Computed values

Formula; Space group; System; Theory; Calculated Eg [eV]; measured
NiCaO₃; P6₃mc; -; DFT-PBEsol; 1.1; -
Al₃Fe₂Mn; Cmmm; at the lattice parameters of MnFe₂Ga₃; PBEsol+DMFT; 0.0; -
Ir₃Ta; R3̄m; -; DFT-r2SCAN; 0.0; -
CrZrP; Pnma; -; DFT-HSE06; 0.0; -
ordered Rb₀.₄Na₀.₆Br; C2/m; -; B1WC; 5.1; -
In₂Cu₂Te₃S; C2; -; DFT-HSE06; 1.0; -
monoclinic TaBiBa₂O₆; -; [001] axis strained uniaxially by +0.75%; GW (G0W0 from HSE06); 3.8; TaBiBa2O6 (R-3): band gap = 3.2 eV (film, 40 nm, optical absorption)
Ti₂YLaO₆; P4/mmm; at the lattice parameters of LaYSc₂O₆; SCAN; 0.0; -